cubic Sr2LaIn (space group Fm-3m); DFT (PBEsol) (remark: without LO-TO splitting); highest-frequency Γ mode without LO–TO splitting: 105 cm-1
PbTiO3 (space group R3m), +2% uniaxial strain along [0001]; MACE-MPA-0 (machine-learned potential); mean atomic volume: 13.2 Å³ per atom [lab value: unstrained PbTiO3 (P4mm): volume 12.62 Å³/atom (298 K, diffraction)]